Q: What does PBEsol+D3(BJ) give for 4H-GeC?
A: The computed lowest direct band-gap energy E$_{dir}$ is 3.199 eV.

Task: estimate the PBEsol result for half-Heusler BiPtY.
Answer: isotropic aggregate V$_{P}$ 3.780 km/s, polycrystalline shear wave velocity 2.021 km/s and Debye temperature from elastic constants 231.3 K
Experimentally, BiPtY (F-43m) has a Debye temperature of 222 K (single crystal, calorimetric, relaxation calorimetry).

Q: What does LDA give for GeBi$_{4}$Te$_{7}$ (space group P-3m1, no. 164) (remark: doubtful: it includes the strain energy of another functional's geometry)?
A: The ΔH$_{f}$ is -0.17 eV per atom.
In the lab, it shows a formation enthalpy of -191 kJ/mol (quantitative DTA).

Task: estimate the PBEsol result for Al$_{3}$NAsSb (space group P3m1, no. 156).
Answer: N(E) within ~0.2 eV of E$_{F}$ 0.229 states/eV per atom

Q: What does PBE+U give for Ni$_{6}$Ca$_{4}$O$_{13}$ (space group Fmm2, no. 42)?
A: The cell volume per atom is 15.9 Å^3/atom.

Task: estimate the PBE result for MgGa2S2Se2 (space group C2) (remark: doubtful: it includes the strain energy of another functional's geometry).
Answer: ΔH$_{f}$ -0.84 eV per atom

Q: What does PBE give for MgBaF$_{2}$Cl$_{2}$ (space group R-3m, no. 166)?
A: The ρ is 3.252 g/cm3, the mean nearest-neighbor separation is 2.644 Å, the lattice parameter a is 3.853 Å, the cell length c is 32.23 Å and the avg. NN distance at the Mg site (6 neighbors) is 2.325 Å.

Task: estimate the PBEsol result for Co$_{3}$Ru (space group Pm-3m, no. 221).
Answer: net magnetization 0.86 Bohr magnetons per atom